r2SCAN+rVV10 gives AuAgCs$_2$S$_2$ [Pmma, No. 51] a calculated band gap E$_g$ of 2.2 eV.

r2SCAN+rVV10 predicts that MnSiF6 [R-3] has a density ρ of 3.60 g/cm³, an energy relative to competing phases of -64 meV/atom and a cohesive energy per atom of 4.98 eV/atom.

HSE06 hybrid DFT gives SmRbO$_2$ [R-3m, No. 166] (remark: 4f levels left out) a calculated band gap E$_g$ of 4.9 eV.

rev-vdW-DF2 gives InTlTeSe [Cm, No. 8] a density ρ of 6.48 g/cm³ and an energy relative to competing phases of 43 meV/atom.

r2SCAN meta-GGA predicts that PaRh6GeAs3 [P-6m2] has a formation energy per atom of -0.7 eV/atom.

HSE06 hybrid DFT predicts that Mn ferrite [Imma, No. 74] has a calculated band gap E$_g$ of 1.3 eV. Experiment gives MnFe2O4 (Fd-3m) a band gap of 1.5 eV (nanostructure, 6 nm, diffuse reflectance).

PBEsol+DMFT at 600 K gives CrAlNa$_2$O$_4$ [P2/m, No. 10] (double counting: following, kelvin: 600) a DMFT average long-lived local moment per Cr atom of 2.9 Bohr magnetons.

DFT (PBE) gives lutetium oxide chloride [P4/nmm, No. 129] (compare: structure) an equilibrium volume V$_0$ (GGA-PBE) of 19.67 Å³/atom and a formation energy ΔE$_f$ at the Perdew–Burke–Ernzerhof level of -2.968 eV/atom. Measurements on LuOCl (R-3m) find a formation enthalpy of -976.9 kJ/mol (powder, average of published experimental values).